Computed values

formula	symmetry	case	theory	remark	result	expt.
Ti₂ZnTe₄	C2/m	-	PET-OMat-S (machine-learned potential)	-	G_VRH 22.25 GPa; Hill Young's modulus E_H 57.11 GPa; ν (Hill average) 0.283; polycrystalline longitudinal sound velocity 3.409 km/s; speed of sound (shear waves, polycrystal) 1.875 km/s; θ_D from elastic constants 212.3 K	-
CuPtRhTi	Pmmm	-	r2SCAN	-	atomic volume 14 A^3/atom	-
Rh₃PtCo₄	R3m	at p = 5 GPa	r2SCAN	-	atomic volume 13 A^3/atom	-
Ga₄Fe₅Mn	P4/mmm	-	optB86b-vdW	doubtful: it includes the strain energy of another functional's geometry	ΔH_f -0.1 eV per atom	-
FeOI	P2/c	-	r²SCAN+rVV10	-	atomic volume 20 A^3/atom	-
Ga₃Co₄Mn	P4/mmm	-	PET-OMat-S (machine-learned potential)	-	atomic volume 12 A^3/atom	-
InPSTe₂	Imm2	at p = 2 GPa	HSE06	-	calculated energy band gap 0.0 eV	-
Co3CuAl4	P2/m	-	LDA	-	average DOS within approximately ±0.2 eV of the Fermi level 0.546 states/eV per atom	-
C₃H₅ClN₂Se	P2₁/c	-	r²SCAN+D3(BJ)	-	ΔH_f -0.1 eV per atom	-
AlTiO₃	R3̄	(0001) plane strained biaxially by +1.5%, remaining dimensions unchanged	MACE-MPA-0 (machine-learned potential)	-	E(ε) − E(0) 6.639 meV atom⁻¹; mean in-plane stress σ_∥ (positive = tensile) 7.062 GPa	-
HfCa₂Se₄	P2₁/m	-	HSE06	-	electron effective mass 0.55 m_0	-
GeBr3	R-3	-	DD-RSH-CAM	-	calculated energy band gap 5.5 eV	-
Rb2NaTa3Se9	P-3m1	-	r2SCAN	-	calculated energy band gap 0.0 eV	-
BaTiSe3	Pm-3m	-	r2SCAN	-	ν (Hill average) 0.304; polycrystalline longitudinal sound velocity 4.413 km/s; speed of sound (shear waves, polycrystal) 2.342 km/s; θ_D from elastic constants 263.6 K	-
VRbBr₃	P6₃/mmc	uniaxial [11̄00] strain of +0.75%	r2SCAN	-	magnetic moment per atom 0.6 μB/atom	-
MoVTi₂S₈	Pmm2	-	r²SCAN+rVV10	doubtful	extinction coefficient k at 589 nm 1.090	-
AsSb	C2/m	-	r²SCAN+rVV10	-	atomic volume 26 A^3/atom	AsSb (R-3m): volume 25.35 Å³/atom (diffraction)
Mg2LuTaO6	R3	-	MACE-MPA-0 (machine-learned potential)	-	wavenumber of the lowest-lying optical phonon at the Brillouin zone centre (negative if imaginary) 134.2 cm^-1	-
CrInO₂	C2/m	+1.5% equibiaxial strain in (010)	PET-OMat-S (machine-learned potential)	-	E(ε) − E(0) 5.447 meV atom⁻¹; mean in-plane stress σ_∥ (positive = tensile) 4.165 GPa	-
Pt₆TaGe	P4/mmm	-	r2SCAN	-	density 19.07 g/cm^3; average nearest-neighbor distance 2.771 Å; unit-cell edge length a 3.951 Å; c-axis length 7.945 Å; average Ge-site bond length (12 nearest neighbors) 2.825 Å	-
Pd₃Ti₃GeSi₂	Imm2	-	SevenNet-0 (machine-learned potential)	-	B_0 131 GPa	-
ZnMgRb₂F₆	Fm3̄m	-	PET-MAD-S 1.6 (machine-learned potential)	without LO-TO splitting	ω_max(Γ) 478 cm^-1	-
C₈H₇BrO₂	P1̄	-	r²SCAN+D3(BJ)	-	unit-cell edge length a 7.075 Å; b 7.653 Å; c-axis length 7.765 Å; density 1.907 g/cm^3; average nearest-neighbor distance 1.186 Å; shortest C–neighbor distance in the first coordination shell 1.081 Å	a = 7.11, b = 7.747, c = 7.835 Å (single crystal, 173 K, single-crystal X-ray diffraction, on the paper's own axes)
Hf₂GeAs₃	P4̄m2	-	LDA	-	average DOS within approximately ±0.2 eV of the Fermi level 0.310 states/eV per atom	-